How well do first-principles methods describe C10H9AuBrNS (P-1)?

Volume. Calculations give 11.62 Å³/atom with r2SCAN+rVV10. Measurements give 12.16 Å³/atom (223 K, diffraction).